Simulation summary

RuAl (#67) by BEEF-vdW → mean density of states in a window of roughly ±0.2 eV centred on EF 1.055 states/eV per atom
Ca₂AuSi (#225) by TM → mean density of states in a window of roughly ±0.2 eV centred on EF 0.472 states/eV per atom, mean carrier speed at the Fermi energy 5.988 10⁵ m/s
Ag₂GaTlO₄ (#164) by PET-MAD-S 1.6 (machine-learned potential) → lowest ω_opt(Γ) (< 0 if imaginary) 20.68 1/cm
CsFeF6 (R-3m), on the lattice of CsOsF6 by r2SCAN meta-GGA → magnetization M 0.38 μ_B/atom
ZrTiSi (#139), (001)-plane biaxial strain: -1.2% by WC → mean density of states in a window of roughly ±0.2 eV centred on EF 0.876 states/eV per atom
Ga3GeCN3 (Pm), at 4.5 GPa by HSE06 hybrid DFT → calculated smallest valence-to-conduction band gap at the same k-point 3.404 eV
ordered Zn₀.₂₅Hg₀.₇₅S₀.₂₅Se₀.₂₅Te₀.₅ (#8) by AM05 → enthalpy of mixing ΔH_mix from the I4̄2m end members Hg₄SSeTe₂ and Zn₄SSeTe₂ 3.608 meV atom⁻¹
Sn₃HgPb₂S₆ (#162) by PET-MAD-S 1.6 (machine-learned potential) → ω_max(Γ) of the simulation cell 229.2 1/cm
Zr5Zn (P-62m) by PET-MAD-S 1.6 (machine-learned potential) → lowest ω_opt(Γ) (< 0 if imaginary) 67.20 1/cm
ordered CaSi₀.₅Ge₀.₅O₃ (#225) by rigid-ion Morse (force field) → θD from the mean sound velocity 771.0 K
TeBr₃ (#8), at 2 GPa by r²SCAN+D3(BJ) (remark: without LO-TO splitting) → ω_max(Γ) 232 1/cm
ordered ZnSn₀.₅Si₀.₅As₂ (#121), (001)-plane biaxial strain: -0.8% by HSE06 hybrid DFT → calculated band-gap energy 0.78 eV
KH₂I (#59) by rVV10 (remark: without LO-TO splitting) → ω_max(Γ) 4250 1/cm
BeO (#136) by PET-OMat-S (machine-learned potential) → volume 7.3 Å3/atom; vs lab value: volume = 6.97 Å³/atom (diffraction)
SrGeAs₂O₈ (#12) by PBEsol+U (remark: doubtful) → directionally averaged hole effective mass (harmonic mean) 2.048 m_e
LaYO₃ (#156) by PET-OMat-S (machine-learned potential) → κl,avg (300 K) 3.380 W/(m K), κL (⊥ c, 300 K) 3.307 W/(m K), lattice contribution to the c-axis thermal conductivity at 300 K 3.527 W/(m K), average κL at 300 K (isotopically pure) 3.381 W/(m K)
In3AlAs4 (P3m1) by DFT (PBEsol) → enthalpy of formation -0.23 eV/atom
V₃SnN (#221) by DFT-LDA → VRH Poisson's ratio 0.327, polycrystalline longitudinal elastic wave velocity vl 6.736 km s⁻¹, polycrystalline shear wave velocity 3.412 km s⁻¹, θD from the mean sound velocity 493.0 K
Rh4GaAl3 (P4/mmm) by DFT (PBEsol) → enthalpy of formation -1.00 eV/atom
Y2Mn3NiGe4 (C222) by PET-OMat-S (machine-learned potential) → volume 16.8 Å3/atom
rock-salt SrO by HSE12s → calculated band-gap energy 5.01 eV; vs lab value: band gap = 5.9 eV (rock-salt)
ordered Mg₀.₇₅Zn₀.₂₅O (#47), (001)-plane biaxial strain: -2.4% by r²SCANh → calculated smallest valence-to-conduction band gap at the same k-point 5.481 eV
YCu₂Ag₂Zn₂ (#44) by DFT (PBEsol) → B0 109 GPa
La₃YS₄ (#65) by DFT-LDA → enthalpy of formation -2.32 eV/atom
B2PAs (Pmc21), -1.2% biaxial strain in the (001) plane by GFN1-xTB (tight binding) → lowest ω_opt(Γ) (< 0 if imaginary) 128.2 1/cm
HgLaScCd (#216) by r2SCAN meta-GGA (remark: without LO-TO splitting) → ω_max(Γ) 139 1/cm
HfTeH₂ (#160) by DFT-LDA → lowest ω_opt(Γ) (< 0 if imaginary) 141.6 1/cm
SnCl₃Br (#31), at 1.5 GPa by PET-OMat-S+D3(BJ) (machine-learned potential) → volume 28.9 Å3/atom
InAlSb2 (P-4m2), +1.6% biaxial strain in the (001) plane by PET-MAD-S 1.6+D3(BJ) (machine-learned potential) → strain-induced change in total energy 3.284 meV atom⁻¹, average in-plane normal stress (+ tensile, − compressive) 1.046 GPa
CdSc₂O₄ (#111) by SevenNet-l3i5 (machine-learned potential) → shear modulus (VRH average) 23.45 GPa, VRH-averaged elastic modulus E 63.47 GPa, c11 93.54 GPa, c12 76.74 GPa, c13 57.56 GPa, c33 85.80 GPa
Ga₂Te₃ (#109) by r2SCAN meta-GGA → calculated band-gap energy 1.30 eV; vs lab value: Ga2Te3 (defect zincblende, F-43m): band gap = 1.35 eV
LiMg₂AlSe₄ (#82) by PET-MAD-S 1.6 (machine-learned potential) → lowest ω_opt(Γ) (< 0 if imaginary) 84.01 1/cm